Computed values

Q: What does HSE give for CdGaAlSSe3 in P1 (+2% biaxial strain in the (001) plane)?
A: The lattice constant a is 5.868 Å, the lattice constant b is 5.916 Å, the lattice constant c is 6.650 Å, the density is 4.376 g/cm³, the mean distance to the nearest neighbour is 2.379 Å and the shortest distance from Cd to its first shell of neighbours is 2.583 Å.

Q: What does r²SCAN give for Al2 Ga1 N3 in P-3m1 (at 12 GPa)?
A: The lattice constant a is 2.859 Å, the lattice constant c is 7.010 Å, the density is 5.546 g/cm³, the mean distance to the nearest neighbour is 2.011 Å, the shortest distance from N to its first shell of neighbours is 1.999 Å and the longest distance from N to its first shell of neighbours is 2.060 Å.

Task: estimate the r²SCAN result for delafossite AgAlO2 in R-3m (-1.6% biaxial strain in the (0001) plane).
Answer: lattice constant a 2.833 Å, lattice constant c 18.46 Å, density 6.477 g/cm³, mean distance to the nearest neighbour 1.952 Å, shortest distance from O to its first shell of neighbours 1.899 Å and longest distance from O to its first shell of neighbours 2.111 Å
When unstrained AgAlO2 (3-layer polytype, R-3m) is measured, a = 2.887, c = 18.316 Å (powder XRD).

Q: What does r²SCAN give for Al4 As2 Ga1 Sb3 in R3m?
A: The lattice constant a is 4.229 Å, the lattice constant c is 51.87 Å, the density is 4.296 g/cm³ and the mean distance to the nearest neighbour is 2.553 Å.

Q: What does r²SCAN give for Be1 Br3 Cs1 in C2/m (remark: doubtful: two programs disagree under PBEsol)?
A: The lattice constant a is 11.89 Å and the β of the conventional cell is 91.65 °.

Q: What does r²SCAN give for rock-salt hafnium carbide in Fm-3m?
A: The lattice constant a is 4.640 Å, the density is 12.66 g/cm³, the mean distance to the nearest neighbour is 2.320 Å, the shortest distance from C to its first shell of neighbours is 2.320 Å and the longest distance from C to its first shell of neighbours is 2.320 Å.
In experiments on it, a = 4.64 Å (powder, X-ray diffraction) and the density is 12.3 g/cm³ (rocksalt, 298 K).

Task: estimate the r²SCAN result for Mg<sub>3</sub>BN<sub>3</sub> (magnesium boron nitride) in P4/mmm (under biaxial strain of -1% in the (001) plane).
Answer: lattice constant a 3.046 Å, lattice constant c 7.876 Å, density 2.857 g/cm³, mean distance to the nearest neighbour 1.749 Å, shortest distance from B to its first shell of neighbours 1.339 Å and longest distance from B to its first shell of neighbours 1.339 Å
As measured, Mg3BN3 (tetragonal, high-pressure phase) has a density of 2.75 g/cm³.

Q: What does GGA-PBEsol give for Ag2 Cd1 Se2 Si1 Te2 in Fmm2?
A: The lattice constant a is 8.436 Å, the lattice constant b is 8.682 Å, the lattice constant c is 12.09 Å, the density is 5.772 g/cm³ and the mean distance to the nearest neighbour is 2.489 Å.

Q: What does r²SCAN give for Hf3 O8 Ti1 in C2/m?
A: The lattice constant a is 9.526 Å, the lattice constant b is 6.319 Å, the lattice constant c is 4.787 Å, the density is 8.199 g/cm³, the mean distance to the nearest neighbour is 2.015 Å and the β of the conventional cell is 90.08 °.

Q: What does r²SCAN give for Mo1 Nb2 Ta1 W2 in Amm2?
A: The lattice constant a is 3.212 Å, the lattice constant b is 4.534 Å, the lattice constant c is 13.81 Å, the density is 13.71 g/cm³ and the mean distance to the nearest neighbour is 2.759 Å.

Q: What does HSE give for Li1 Na1 S4 Ta2 in P-3m1 (under biaxial strain of -0.5% in the (0001) plane)?
A: The lattice constant a is 3.336 Å, the lattice constant c is 13.60 Å, the density is 6.590 g/cm³, the mean distance to the nearest neighbour is 2.527 Å, the shortest distance from Na to its first shell of neighbours is 2.788 Å and the longest distance from Na to its first shell of neighbours is 2.788 Å.

Q: What does r²SCAN give for YNbO<sub>4</sub> (yttrium niobate) in P2/c (at 7.5 GPa)?
A: The lattice constant a is 5.052 Å, the lattice constant b is 5.319 Å, the lattice constant c is 5.247 Å, the density is 5.814 g/cm³, the mean distance to the nearest neighbour is 1.954 Å and the shortest distance from O to its first shell of neighbours is 1.850 Å.
Measurements on YNbO4 (C2/c) at ambient pressure find a density of 5.52 g/cm³.